First-principles data

We ran r²SCAN on Au₃Cd (space group Fm3̄m, No. 225) and found that its volume is 18.2 Å³/atom. Measurements on Au3Cd (P4/mmm) find a volume of 17.46 Å³/atom (diffraction).

We ran PBE0 on ordered Hf₀.₂₅Zr₀.₂₅Ti₀.₅O₂ (space group Pm, No. 6) and found that its theoretical smallest direct gap is 5.378 eV.

When ordered HfSn₀.₅Si₀.₅O₄ (space group Cmmm, No. 65) is calculated with r²SCAN, the density is 7.864 g/cm³ and the mean distance to the nearest neighbour is 1.911 Å.

When Bi₃SbSe₆ (space group R3̄m, No. 166) is calculated with PBE+D3(BJ), the shear modulus (Hill average) is 24.31 GPa, the Young's modulus (Hill average) is 60.46 GPa, the elastic constant C11 is 88.45 GPa, the elastic constant C12 is 24.50 GPa, the elastic constant C13 is 25.30 GPa and the elastic constant C33 is 44.66 GPa.

When Li₃AlN₂ (lithium aluminum nitride) (space group I4₁/amd, No. 141) is calculated with GGA-PBEsol, the lowest optical phonon at the zone centre (negative if imaginary) is -251.6 cm⁻¹.

We ran r²SCAN on siderite (FeCO3) (space group R-3c) (spins alternating (10-10) planes) and found that its theoretical band gap is 0.99 eV.

When ordered Si₀.₅Ge₂.₅N₄ (space group Pm, No. 6) ((001) biaxial strain, ε = -2.4%) is calculated with DFT-LDA (remark: doubtful), the hole mass (harmonic mean over directions) is 5.254 m_e.

When GdCo2SnGe (space group I4mm) is calculated with GGA-PBE, the density of states within about 0.2 eV of the Fermi level is 0.744 states/eV per atom, the spin polarisation near the Fermi level is 2.55 % and the largest spin moment on one atom is 6.784 μB.

We ran GGA-PBE on CuAu-ordered Ga2AsP (space group P-4m2) (+2% biaxial strain in the (001) plane) and found that its energy relative to the unstrained cell is 6.002 meV/atom and its mean in-plane stress, positive in tension is 2.230 GPa.

When CrMn₂AlN (space group P4/mmm, No. 123) (lattice parameters set to CrMn₂GaN values) is calculated with rSCAN, the density of states within about 0.2 eV of the Fermi level is 0.599 states/eV per atom, the spin polarisation near the Fermi level is -16.61 % and the largest spin moment on one atom is 2.491 μB.

We ran GGA-PBE on Ni₂Si (dinickel silicide) (space group Pnma, No. 62) ((001) biaxial strain, ε = +3%) and found that its density of states within about 0.4 eV of the Fermi level is 0.429 states/eV per atom.

When wurtzite aluminium antimonide (space group P6₃mc, No. 186) is calculated with DFT-LDA, the volume is 28.4 Å³/atom. In the lab, AlSb (F-43m) shows a volume of 28.86 Å³/atom (diffraction).

We ran MACE-MPA-0 (machine-learned potential) on Sc₃Zn₂InO₈ (space group Cm, No. 8) ((010) biaxial strain, ε = +1%) and found that its energy relative to the unstrained cell is 1.577 meV/atom and its mean in-plane stress, positive in tension is 1.972 GPa.

We ran r²SCAN on ordered Ga₀.₅In₀.₅BAs₂ (space group P4/mmm, No. 123) and found that its volume is 17.4 Å³/atom.

We ran PET-MAD-S 1.6 (machine-learned potential) on MgO₂ (magnesium dioxide) (space group Pa3̄, No. 205) and found that its volume is 9.4 Å³/atom.

When MnVP₂ (space group P3̄m1, No. 164) is calculated with r²SCAN, the density of states within about 0.2 eV of the Fermi level is 0.515 states/eV per atom, the mean Fermi velocity is 3.100 10⁵ m/s, the spin polarisation near the Fermi level is -23.25 % and the largest spin moment on one atom is 2.589 μB.

We ran GGA-PBE on ordered MgSe₀.₂₅Te₀.₇₅ (space group P3m1, No. 156) ((0001) biaxial strain, ε = -1%) and found that its lowest optical phonon at the zone centre (negative if imaginary) is 30.87 cm⁻¹, its mean electronic relative permittivity is 5.340 and its long-wavelength refractive index (mean over directions) is 2.311.

When ordered SnGe₀.₅Si₁.₅N₄ (space group C2, No. 5) ((001) biaxial strain, ε = -0.8%) is calculated with GGA-PBE, the mean electron mass is 0.28 m_e.

We ran DFT-LDA on ScYN2 (space group P4/mmm) and found that its shear modulus (Hill average) is 149.2 GPa, its Young's modulus (Hill average) is 357.8 GPa, its elastic constant C11 is 393.1 GPa, its elastic constant C12 is 103.3 GPa, its elastic constant C13 is 96.24 GPa and its elastic constant C33 is 404.7 GPa.

When Ba₂CaOsO₆ (space group Fm3̄m, No. 225) ((111) biaxial strain, ε = +0.5%) is calculated with GGA-PBEsol (remark: not the ground state), the theoretical band gap is 0.00 eV.

When Cr2PBr2I (space group Pmm2) is calculated with rev-vdW-DF2, the energy of formation is -0.43 eV/atom.

When ordered Ba₀.₅Sr₀.₅TiO₃ (space group Pmm2, No. 25) (+2.4% [001] uniaxial strain, lateral dimensions fixed) is calculated with GGA-PBEsol, the mean electron mass is 0.70 m_e.

When Co₂NiSi₆ (space group P3̄m1, No. 164) (+1.8% [11̄00]/[112̄0] shear strain) is calculated with GGA-PBEsol, the density of states within about 0.2 eV of the Fermi level is 0.236 states/eV per atom.

When rhombohedral tetraaluminium tricarbide (space group R3̄m, No. 166) is calculated with WC, the volume is 11.6 Å³/atom. In experiments on it, the volume is 11.42 Å³/atom (diffraction).